DFT results

Formula  Symmetry  System  Functional  Remark  Result  expt.
KLaTi2O6  P4/mmm  -1% biaxial strain in the (001) plane  LDA  -  volume 11 Å³ per atom  -
Ga5InP2As4  R3  -  MACE-MPA-0 (machine-learned potential)  -  lowest optical phonon at the zone centre (negative if imaginary) 63.17 cm⁻¹  -
Ga3NAs2  I-4m2  -  PBE+D3  without LO-TO splitting  highest zone-center phonon frequency 433 cm⁻¹  -
Ga5P3Sb2  R3m  -  SCAN  -  calculated band gap 0.0 eV  -
TaMo3C4  Cmmm  on the lattice of TaNb3C4  PBE  -  density of states within about 0.2 eV of the Fermi level 0.605 states/eV per atom  -
PtNi3Ge2Si2  Pm  +4.5% biaxial strain in the (001) plane  SevenNet-0 (machine-learned potential)  -  volume 14 Å³ per atom  -
corundum-type In2O3  R-3c  +1.5% biaxial strain in the (0001) plane  PBEsol  -  lattice constant a 5.601 Å; lattice constant c 14.32 Å; density 7.111 g/cm³; mean distance to the nearest neighbour 2.148 Å; shortest distance from O to its first shell of neighbours 2.148 Å; longest distance from O to its first shell of neighbours 2.272 Å  unstrained In2O3 (hexagonal, R-3c): density 7.311 g/cm³; unstrained In2O3 (rhombohedral, R-3c): a = 5.478, c = 14.51 Å
Bi2Se  P-3m1  -  PET-OMat-S (machine-learned potential)  doubtful: it includes the strain energy of another functional's geometry  formation energy -0.1 eV per atom  -
Cu3Au-type La3In  -  +2% biaxial strain in the (110) plane  PBE  -  density of states within about 0.2 eV of the Fermi level 1.483 states/eV per atom; energy relative to the unstrained cell 5.535 meV/atom; mean in-plane stress, positive in tension 1.324 GPa  -
spinel Si3N4  -  +1.6% biaxial strain in the (001) plane  PBEsol  -  volume 8 Å³ per atom  unstrained Si3N4 (P63/m): volume 10.42 Å³/atom (diffraction)
In2Ga2Sb3As  R3m  -  PBEsol  -  density of states within about 0.2 eV of the Fermi level 0.032 states/eV per atom  -
CuAu-type NaBi  -  -  PBEsol  -  bulk modulus 32 GPa  -